DFT results

| compound | space group | case | method | volume [Å³/atom] | observed |
|---|---|---|---|---|---|
| MgLaLuSe4 | I4mm | - | MACE-MPA-0 (machine-learned potential) | 26.1 | - |
| AgCuAl2 | P2/m | (001) plane strained biaxially by +2.4% | rev-vdW-DF2 | 15.5 | - |
| CuPt-ordered In0.5Al0.5P | R3m | (0001) plane strained biaxially by -4.5% | LDA | 21.2 | - |
| TaNb2VO10 | Amm2 | (100) plane strained biaxially by +2% | PET-OMat-S (machine-learned potential) | 17.7 | - |
| ZnBeSeTe | P3m1 | - | MACE-MPA-0 (machine-learned potential) | 23.3 | - |
| Cr2As | P4/nmm | - | PET-OMat-S (machine-learned potential) | 13.4 | volume 13.64 Å³/atom (diffraction) |
| NaNbO3 | Pna2_1 | (001) plane strained biaxially by +3% | LDA | 11.7 | unstrained NaNbO3 (Pbcm): volume 11.88 Å³/atom (diffraction) |
| MoCu5 | R-3c | - | PET-MAD-S 1.6 (machine-learned potential) | 12.3 | - |
| TlNaPb2I6 | P4/mmm | - | GGA-PBEsol | 47.8 | - |
| Hf2Nb2CN3 | Pm | (001) plane strained biaxially by +0.75% | PET-OMat-S (machine-learned potential) | 11.7 | - |
| Zr3NbMo2N6 | Cm | (010) plane strained biaxially by -0.5% | PET-MAD-S 1.6 (machine-learned potential) | 11.4 | - |
| ZnGeN2 | P2_1/c | ε_[100] = -1%, uniaxial | PET-MAD-S 1.6 (machine-learned potential) | 11.9 | unstrained ZnGeN2 (Pna21): volume 11.40 Å³/atom (diffraction) |